DFT results

| Compound | Space group | System | expt. | Theory | Remark | Result |
|---|---|---|---|---|---|---|
| β-MgMoO4 | C2/m | +3% uniaxial strain along [100] | - | GGA-PBEsol | - | electron effective mass 3.08 electron masses |
| ScMnAsO | P4/nmm, #129 | parallel spin alignment | - | GGA-PBEsol | - | volume 13.7 Å³ per atom |
| TaW2SnS8 | P3m1, #156 | uniaxial [11-20] strain of +3% | - | r²SCAN+D3(BJ) | - | volume 19.7 Å³ per atom |
| B8 magnesium telluride | - | - | - | r²SCAN | - | electron effective mass 0.29 electron masses |
| phosphorus (P) | P4_2/mnm, #136 | - | P (orthorhombic black phosphorus, Cmce): band gap 0.28 eV (powder, diffuse reflectance infrared spectroscopy) | rev-vdW-DF2 | - | calculated band gap 0.00 eV |
| Mo6Co7 | R-3m | - | volume 12.90 Å³/atom (diffraction) | r²SCAN | - | volume 12.8 Å³ per atom |
| PbGeSeO6 | P312 | -0.75% uniaxial strain along [0001] | - | r²SCAN | - | energy relative to the unstrained cell 0.333 meV/atom; uniaxial stress, positive in tension -0.967 GPa |
| AgCu2Cl4 | P-42m, #111 | - | - | LAK | doubtful: it includes the strain energy of another functional's geometry | formation energy -0.83 eV per atom |